Calculated properties

Compound; Symmetry; Case; Functional; Remark; Result; expt.
orthorhombic manganese indium oxide Mn2InO4; Imma, #74; -; r2SCAN+rVV10; -; energy above competing phases 60 meV/atom; -
tetragonal Sr2MgO2Cl2; I4/mmm, #139; -; HSE; -; magnetic moment 0.00 μB per atom; -
K2NiF4-type K2MnF4; -; -; r²SCAN; -; "density 3.03 g/cm³; energy above competing phases 0 meV/atom; cohesive energy 4.19 eV/atom"; density = 3 g/cm³ (K2NiF4 type, pycnometry)
K2ZnSi; Cmcm; -; r²SCAN; -; "density 2.34 g/cm³; energy above competing phases 0 meV/atom; cohesive energy 2.06 eV/atom"; -
BaSnS3; Imma; -; r²SCAN; -; magnetic moment 0.00 μB per atom; -
L21 AgAuZn2; -; -; r²SCAN; -; formation energy -0.16 eV per atom; -
tetragonal barium strontium gold oxide BaSrAu4O4; I-4m2, #119; -; HSE; -; computed band gap 2.29 eV; -
rosiaite-type CaSb2O6; -; -; r2SCAN+rVV10; -; formation energy -2.13 eV per atom; -
monoclinic intermetallic CoNi5Ir; Cm, #8; u: 7.2, double counting: fixed, kelvin: 600; PBEsol+DMFT at 600 K with U = 7.2 eV and a fixed double counting; -; magnetic ions' share of the states at the poorer edge of the gap by DMFT, taken as 0 if there is no gap or a wide band sets it 0.0 %; -
orthorhombic sodium beryllium oxide Na2BeO2; Ibam, #72; -; r²SCAN; -; volume 10.1 Å³ per atom; Na2BeO2 (P21): volume = 11.89 Å³/atom (diffraction)
cubic samarium rhodium indium boride SmRh6InB2; Fm-3m, #225; -; r²SCAN; -; "density 10.44 g/cm³; energy above competing phases 26 meV/atom; states at Fermi level 0.66 per eV per atom"; -
monoclinic LiCrCl2F; C2/c, #15; -; r2SCAN+U; the magnetic order is undecided; magnetic moment 0.00 μB per atom; -